Calculated properties

revPBE run on orthorhombic CsErZnSe3 (cesium erbium zinc selenide) (#63) finished: ΔHf = -1.39 eV per atom
r2SCAN0 run on monoclinic Bi4O3(BO3)2 (#14) finished: calculated smallest direct gap = 5.08 eV; vs measured: band gap = 3.02 eV
PET-MAD, harmonic, on a structure that the potential relaxed and DFT didn't run on wurtzite CdS (P63mc) (remark: without LO-TO splitting) finished: highest phonon wavenumber at q = 0 (without LO–TO splitting) = 301 1/cm; vs measured: CdS (F-43m): highest zone-centre phonon = 246 cm⁻¹ (film, 4.1 nm, 100 K, in situ resonant Raman)
rev-vdW-DF2 run on α-zirconium finished: incompressibility = 98 GPa; vs measured: bulk modulus = 89.24 GPa (298 K)